Computed values

LDA gives an ultrathin sheet of NbSSe (space group P6_3mc, No. 186) (layer count 3) (remark: doubtful) a work function of 5.9 eV.
r2SCAN predicts that a film, in (110) orientation, of TaTiRu2 (with a thickness of about 9 Å) has a work function of 4.7 eV.
r2SCAN gives a SrCu2Sb2(100) slab (space group P4/nmm, No. 129) (slab thickness = 9.2 Å) a work function of 4.1 eV.
LDA predicts that a sheet of HfSnS2Se2 (space group C2/m) (2 layers) has a work function of 6.1 eV.
PBEsol gives a film, in (001) orientation, of TiAu2 (around 13 angstroms thick, outermost gold swapped out for mercury) a work function of 4.6 eV.
PBEsol predicts that a film, in (100) orientation, of PdNi (slab thickness ca. 13 Å, Miller indices {111} in the underlying cubic lattice, Au substitution at the outermost Pd positions) has a work function of 5.3 eV.
LDA predicts that a Li3Mo2AlO6(100) slab (space group C2/m, No. 12) (slab thickness = 9.0 Å) has a work function of 4.4 eV.
PBEsol gives a TaNb(110) slab (space group Pm-3m, No. 221) (slab thickness = 11.6 Å) a work function of 4.7 eV.
PBE gives a film, in (0001) orientation, of CoCu2 (~13 Å thick ({111} of the parent cubic lattice)) a work function of 4.9 eV.
PBEsol predicts that a NiCu2Al(11-20) slab (space group R-3m, No. 166) (slab thickness = 5.2 Å) has a work function of 4.3 eV.
PBEsol gives the (100) surface of Ti2Ni2GeSi (space group Pmn21) (5.5 Å film) a work function of 4.6 eV.
r2SCAN predicts that the (100) surface of Fe5Ni2 (space group C2/m) (8.2 Å film) has a work function of 4.5 eV.
r2SCAN predicts that a film, in (110) orientation, of MnCo2Si (around 8 angstroms thick, outermost cobalt swapped out for iron) (remark: doubtful) has a work function of 4.5 eV.
PBE predicts that a ScHf5(10-10) slab (space group P-62m, No. 189) (slab thickness = 19.1 Å) has a work function of 2.8 eV.
WC predicts that a TiPdSi2(010) slab (space group P2_1/m, No. 11) (slab thickness = 5.3 Å) has a work function of 4.4 eV.
r2SCAN gives the (11-20) surface of PtSeTe (space group P3m1) (9.8 Å film) a work function of 5.1 eV.
PBE predicts that the (10-10) surface of NiAs-type MnSb (space group P63/mmc) (14.2 Å film) has a work function of 4.6 eV.
PBEsol gives the (110) surface of AgCu (space group P4/nmm) (4.0 Å film) (remark: doubtful: the k-mesh, or the interpolation on it, may be too coarse) a work function of 4.7 eV.
PBE predicts that the (100) surface of PtBi2 (space group I4/mmm) (6.8 Å film) has a work function of 4.4 eV.
As measured, C (graphene, P63/mmc) has a work function of 4.5 eV (monolayer, UPS). LDA gives an ultrathin sheet of graphite (C) (space group P6_3/mmc, No. 194) (layer count 3) a work function of 4.5 eV.
In the lab, Cd (P63/mmc) shows a work function of 4.1 eV (average value). PBE predicts that the (111) surface of Cd (space group Fm-3m) (12.6 Å film) has a work function of 4.0 eV.
Measurements on ZrN (Fm-3m) find a work function of 3.9 eV. PBE predicts that a rocksalt ZrN(110) slab (space group Fm-3m, No. 225) (slab thickness = 4.8 Å) has a work function of 3.1 eV.
PBEsol gives a TiMoP2(010) slab (space group Imm2, No. 44) (slab thickness = 9.8 Å) a work function of 4.7 eV.
PBEsol predicts that a film, in (100) orientation, of GeTe (around 12 angstroms thick, outermost germanium swapped out for cadmium) has a work function of 4.7 eV.